- Bi2Te3 (space group R-3m, rhombohedral), ε_biaxial = -2.25%, strain plane (0001): PBE+D3(BJ) a-axis lattice constant 4.285 Å, cell length c 30.90 Å [measured: unstrained Bi2Te3 (rhombohedral, R-3m): a = 4.38, c = 30.5 Å]
- TiNb3Al2C2 (space group P3m1, trigonal), P dopant on a C site (P_C) (next to 6 Nb), 1 out of 8: DFT-r2SCAN a-axis lattice constant 3.122 Å, cell length c 13.95 Å, average distance from the impurity site to the 6 nearest atoms 2.318 Å, volume change per atom 2.592 %
- BaScO2I (space group C2/c, monoclinic), Se dopant on an I site (Se_I), 1 out of 6: DFT-PBEsol a-axis lattice constant 6.011 Å, lattice parameter b 13.77 Å, cell length c 5.622 Å, average distance from the impurity site to the 21 nearest atoms 3.942 Å, volume change per atom -0.825 %
- MgZn2O3 (space group P63mc, hexagonal): DFT-r2SCAN a-axis lattice constant 3.251 Å, cell length c 15.48 Å
- MnCo2 (space group P-3m1): DFT-PBEsol a-axis lattice constant 2.414 Å, cell length c 5.932 Å, density 9.583 g/cc, average nearest-neighbor distance 2.400 Å, minimum distance between any two atoms 2.400 Å
- ordered CdS0.5Se0.5 (space group R-3m, rhombohedral): DFT-r2SCAN a-axis lattice constant 3.946 Å, cell length c 19.33 Å
- Hf2SSe2Te (space group P3m1), I substituting for Se (site 2 of 2), 25% I: r²SCAN+D3(BJ) a-axis lattice constant 3.774 Å, cell length c 12.79 Å, average distance from the impurity site to the 3 nearest atoms 2.925 Å, volume change per atom 1.904 %
- MgMnTe2 (space group P-4m2, tetragonal), Fe dopant on a Mn site (Fe_Mn), 1 out of 8: DFT-PBE a-axis lattice constant 4.507 Å, cell length c 6.389 Å, average distance from the impurity site to the 4 nearest atoms 2.658 Å, volume change per atom -0.629 %
- KGdOSe (space group R3m, rhombohedral): DFT-PBE a-axis lattice constant 3.845 Å, cell length c 21.42 Å, density 5.290 g/cc, average nearest-neighbor distance 2.698 Å, minimum distance between any two atoms 2.417 Å
- Ge2Sb4S3Te5 (space group Pm): rev-vdW-DF2 a-axis lattice constant 6.986 Å, lattice parameter b 4.129 Å, cell length c 14.04 Å, density 5.728 g/cc, average nearest-neighbor distance 2.787 Å, interaxial angle β in the conventional cell 102.0 °
- Zr3Ta2C5 (space group R-3m): DFT-r2SCAN a-axis lattice constant 3.250 Å, cell length c 39.99 Å
- La2Ti2O7 (space group Cmc21, orthorhombic), Nb dopant on a Ti site (Nb_Ti) (site 2 of 2), 1 out of 8: DFT-r2SCAN a-axis lattice constant 3.943 Å, lattice parameter b 25.71 Å, cell length c 5.554 Å, average distance from the impurity site to the 5 nearest atoms 1.974 Å, volume change per atom 0.845 %
- Al6P5N (space group P31m, trigonal), O dopant on a P site (O_P) (site 1 of 2), 1 out of 15: DFT-r2SCAN a-axis lattice constant 6.370 Å, cell length c 6.133 Å, average distance from the impurity site to the 4 nearest atoms 2.179 Å, volume change per atom -2.123 %
- ordered Sn0.25Ge0.75 (space group P-6m2, hexagonal), In dopant on a Sn site (In_Sn), doped with 12.5% indium: DFT-r2SCAN a-axis lattice constant 4.166 Å, cell length c 13.73 Å, average distance from the impurity site to the 4 nearest atoms 2.636 Å, volume change per atom -0.098 %
- CdZnPF (space group P-6m2, hexagonal): DFT (LDA) a-axis lattice constant 4.036 Å, cell length c 5.019 Å
- CuPt-type In0.5Ga0.5P: DFT-PBE a-axis lattice constant 4.058 Å, cell length c 19.90 Å, density 4.327 g/cc, average nearest-neighbor distance 2.434 Å, mean separation ⟨d⟩ between phosphorus and its 4 closest neighbors 2.487 Å
- rock-salt ZrN (space group Fm-3m), B substituting for N, 6.25% B: DFT-PBEsol a-axis lattice constant 4.573 Å, average distance from the impurity site to the 6 nearest atoms 2.296 Å, volume change per atom 1.188 %
- Al4TaNb3O16 (space group Immm, orthorhombic), Ge dopant on an Al site (Ge_Al) (site 1 of 2), 1 out of 4: DFT-r2SCAN a-axis lattice constant 6.421 Å, lattice parameter b 6.541 Å, cell length c 11.86 Å, average distance from the impurity site to the 6 nearest atoms 1.910 Å, volume change per atom 0.601 %
- AuCuSb (space group Pmm2, orthorhombic): DFT-PBEsol a-axis lattice constant 4.051 Å, lattice parameter b 4.210 Å, cell length c 6.441 Å
- PdNiSi2 (space group Pmn21, orthorhombic): DFT-PBEsol a-axis lattice constant 3.397 Å, lattice parameter b 5.362 Å, cell length c 5.822 Å, density 6.930 g/cc, average nearest-neighbor distance 2.334 Å, minimum distance between any two atoms 2.332 Å
- Sn3Ge2SiN8 (space group Pm, monoclinic), vanadium dopant on a Sn site (site 1 of 3), doped with 11.1% vanadium: DFT-r2SCAN a-axis lattice constant 8.357 Å, lattice parameter b 3.198 Å, cell length c 8.391 Å, average distance from the impurity site to the 4 nearest atoms 1.859 Å, volume change per atom -1.342 %
- BaCr2As2 (space group I4/mmm): DFT-PBE (remark: not the ground state) a-axis lattice constant 4.114 Å, cell length c 13.00 Å, density 5.904 g/cc, average nearest-neighbor distance 2.659 Å, minimum distance between any two atoms 2.453 Å [measured: a = 3.963, c = 13.6 Å (tetragonal ThCr2Si2 type, literature experimental lattice parameter)]
- Hf3TiN4 (space group Pmmm), Zr substituting for Hf (site 1 of 2), 1 in 12: DFT-r2SCAN a-axis lattice constant 3.163 Å, lattice parameter b 4.459 Å, cell length c 6.311 Å, average distance from the impurity site to the 6 nearest atoms 2.268 Å, volume change per atom 0.372 %
- HfW2TiO8 (space group P2/m, monoclinic): DFT-PBEsol a-axis lattice constant 4.812 Å, lattice parameter b 2.928 Å, cell length c 9.631 Å, density 8.836 g/cc, average nearest-neighbor distance 1.986 Å, interaxial angle β in the conventional cell 91.46 °
- diamond-cubic Ge (space group Fd-3m): DFT-PBE a-axis lattice constant 5.766 Å [measured: a = 5.658 Å (diamond cubic, high purity)]
- CsSnI3 (space group R-3m, rhombohedral): DFT-r2SCAN a-axis lattice constant 8.798 Å, cell length c 10.77 Å, density 4.362 g/cc, average nearest-neighbor distance 3.368 Å, mean separation ⟨d⟩ between tin and its 6 closest neighbors 3.110 Å
- CdHg2S3 (space group P3m1, trigonal): DFT-PBEsol a-axis lattice constant 4.154 Å, cell length c 10.15 Å
- InBSb2 (space group P-4m2, tetragonal), Sn dopant on an In site (Sn_In), 1 out of 8: DFT-r2SCAN a-axis lattice constant 4.108 Å, cell length c 6.187 Å, average distance from the impurity site to the 4 nearest atoms 2.803 Å, volume change per atom 0.582 %
- SnSeS, (110) film, about 8 Å thick ({100} on the underlying cubic axes): DFT-PBEsol a-axis lattice constant 7.482 Å, lattice parameter b 7.482 Å, average nearest-neighbor distance 2.557 Å, thickness between the outermost atoms 5.956 Å
- TiSnS4 (space group P-3m1, trigonal): PBE+D3(BJ) a-axis lattice constant 3.531 Å, cell length c 11.35 Å
- CaCO (space group I4mm, tetragonal): DFT-PBEsol a-axis lattice constant 3.616 Å, cell length c 6.054 Å, density 2.857 g/cc, average nearest-neighbor distance 1.648 Å, minimum distance between any two atoms 1.284 Å
- PtNi6 (space group R-3m, rhombohedral): DFT-PBEsol a-axis lattice constant 2.547 Å, cell length c 42.33 Å